Calculated properties

According to DFT (PBEsol), the CrFeV(100) surface (P4/nmm) (thickness t = 5.7 Å) (remark: doubtful) has a mean distance to the closest neighbouring atom of 2.343 Å, a film thickness t from the outermost nuclear positions of 4.282 Å and a shortest interatomic distance of 2.305 Å. At the rVV10 level, a two-dimensional structure of SeTe2 (P63mc) (2-layer slab) (remark: doubtful) shows a valence band maximum below the vacuum level of 5.90 eV. At the HSE06 hybrid DFT level, a neutral La vacancy in LaPSe (Pnma) (24-atom cell) shows a calculated largest gap near EF of 0.305 eV and a calculated energy of the lowest unoccupied state relative to the highest occupied state of 0.000 eV. At the r2SCAN meta-GGA level, the point defect Al_Ga in Cu3GaSc2 (R-3m) (site fraction 1/4) shows a cell length a of 5.092 Å, a unit-cell parameter c of 12.26 Å, a mean dopant–neighbour distance over the 6 closest atoms of 2.505 Å and a change in average atomic volume of 0.239 %. According to HSE06 hybrid DFT, the FeGaSc4(010) surface (C2/c) (thickness t = 11.5 Å) (remark: doubtful: it includes the strain energy of another functional's geometry) has a surface energy per unit area of 0.86 J m⁻². According to r2SCAN meta-GGA, C3Hf6O2 (C2/m) has a density of states within about 0.4 eV of the Fermi energy of 0.270 states/eV per atom, a Hill-averaged shear modulus GH of 126.5 GPa, a Hill-averaged Young's modulus of 315.7 GPa, a Hill-averaged Poisson ratio of 0.248, a speed of sound (longitudinal, polycrystalline) of 5.379 km/s and a S-wave velocity of the polycrystalline material of 3.113 km/s. According to rVV10, a sheet of Sr2TeBr2 (R-3m) (2 layers) has a cleaving energy of 0.22 J m⁻². According to MACE-MPA-0+D3(BJ) (machine-learned potential), scandium tantalate (P2/m) has an enthalpy of formation of -3.18 eV/atom. At the r2SCAN meta-GGA level, the (100) surface of TaMo10 (C2/m) (16.8 Å film) shows a density of states within about 0.2 eV of the Fermi energy of 0.655 states/eV per atom. At the DFT (PBEsol) level, the neutral point defect Vac_Sr in AlSi2Sr (P-3m1) (32-atom supercell, referenced to the pure elements) shows an energy of formation of 3.22 eV. According to r2SCAN meta-GGA, the neutral point defect Vac_La (next to 2 S, 1 Sb and 3 Se) in La4SSbSe2 (Imma) (periodic cell with 32 atoms) has an average nearest-neighbor outward relaxation at the defect site of 0.045 Å and a largest displacement of a host atom of 0.144 Å. According to OFR2, the neutral point defect N_C (site 1 of 2) in C4NZr5 (Immm) (30-atom supercell, referenced to the pure elements) (remark: doubtful: it includes the strain energy of another functional's geometry) has an energy of formation of -1.98 eV. At the DFT (PBEsol) level, AlCu3Y2Zn4 (P-4m2) shows a density of states within about 0.4 eV of the Fermi energy of 0.523 states/eV per atom. At the TASK level, a film with its surfaces parallel to the (110) planes of Cl6Cs2FeLi (~14 Å thick) (remark: not the ground state) shows a total magnetic moment per atom of 0.50 μB per atom. At the PET-OMat-S (machine-learned potential) level, the neutral point defect Vac_N (site 5 of 7) in Ga3In4N7 (R3m) (42-atom supercell, referenced to the pure elements) shows an energy of formation of 0.76 eV. At the r2SCAN meta-GGA level, the neutral point defect Vac_Sc (site 3 of 5) in Al3Sc12Zr (P4/mmm) (periodic cell with 32 atoms) shows an average nearest-neighbor outward relaxation at the defect site of -0.075 Å and a largest displacement of a host atom of 0.152 Å. According to DFT (PBEsol), PbSSc6Sn (P3m1) has a density of states within about 0.4 eV of the Fermi energy of 1.100 states/eV per atom and a mixing energy relative to Sc6Sn2S and Sc6Pb2S in the P-3m1 structure of 0.673 meV/atom. At the r²SCANh level, indium monotelluride-I (remark: doubtful) shows a calculated largest gap near EF of 0.543 eV and a calculated energy of the lowest unoccupied state relative to the highest occupied state of 0.543 eV. Experiment gives it a band gap of 0.4 eV (tetragonal TlSe-type, 77 K, scanning tunnelling spectroscopy). According to r2SCAN meta-GGA, the point defect Zn_Ge in GeIrV6 (Pm-3) (site fraction 1/4) has a cell length a of 4.746 Å, a mean dopant–neighbour distance over the 12 closest atoms of 2.671 Å and a change in average atomic volume of -0.089 %. According to HSE06 hybrid DFT, CaHf2N4Sc (Imma) has a density of states within about 0.4 eV of the Fermi energy of 0.137 states/eV per atom. According to N12, BaSrPd2Zn2 (C2/m) has a density of states within about 0.4 eV of the Fermi energy of 0.421 states/eV per atom. At the HSE06 hybrid DFT level, the rubidium calcium chloride(100) surface (P4/mbm) (thickness t = 7.4 Å) shows a valence band maximum below the vacuum level of 7.87 eV. At the PET-OMat-S (machine-learned potential) level, the point defect Co_Si in Mn5Si3-type Si3Zr5 (site fraction 1/12) shows a substitution energy of 2.28 eV. According to PET-OMAD-S+D3(BJ) (machine-learned potential), the cesium hydride(10-10) surface (P63/mmc) (thickness t = 11.2 Å) has a surface energy per unit area of 0.33 J m⁻².